Calculations on AuSrP (space group P6$_3$/mmc) (lattice parameters set to SrAuAs values) with DFT (PBEsol) yield a softest optical mode frequency at q = 0 (negative if unstable) of 50.79 cm⁻¹.

With DFT-LDA, we obtain for Al$_2$PtNb (space group P4/mmm) (uniaxial strain ∥ [001]: -0.75%) a DOS within ~0.2 eV of E$_F$ of 0.488 states/eV per atom and a Fermi velocity averaged over the Fermi surface of 4.150 10⁵ m/s.

Calculations on Ba4AsP11 (space group P1) with DFT (PBEsol) (remark: without LO-TO splitting) yield an ω$_{max}$(Γ) of 457 cm⁻¹.

With DFT (PBEsol), we obtain for calcium magnesium silicide (CaMgSi) (space group P4/nmm) a mean atomic volume of 22.8 Å³ per atom. When CaMgSi (Pnma) is measured, the volume is 22.93 Å³/atom (296 K, diffraction).

Calculations on Ba$_2$O (space group P4/nmm) with hybrid DFT (HSE06) yield a mean atomic volume of 41.8 Å³ per atom.

With DFT (r2SCAN), we obtain for RuInTlH$_6$ (space group P312) a calculated lowest direct band-gap energy E$_{dir}$ of 1.552 eV.

With hybrid DFT (HSE06), we obtain for Al$_2$Ga$_2$N$_3$P (space group Cmm2) a formation energy of -0.70 eV atom⁻¹.

With DD-r²SCANH, we obtain for Ga$_3$In$_2$P$_3$S$_3$ (space group Pmm2) a calculated lowest direct band-gap energy E$_{dir}$ of 2.431 eV.

Calculations on KRb2CuO2 (space group I4/mmm) with SevenNet-l3i5 (machine-learned potential) yield a softest optical mode frequency at q = 0 (negative if unstable) of 62.65 cm⁻¹.

With DFT (r2SCAN), we obtain for PbSiS4 (space group I-4) a hole effective mass m$_h$* harmonically averaged over directions of 0.760 m₀.

Calculations on Zn$_2$NiRh (space group P4/mmm) with MACE-MPA-0 (machine-learned potential) (remark: without LO-TO splitting) yield an ω$_{max}$(Γ) of 242 cm⁻¹.

Calculations on In$_2$IBr (space group C2/m) with DFT (PBEsol) yield an average distance d$_{avg}$ from Br to the 3 nearest atoms of 3.009 Å.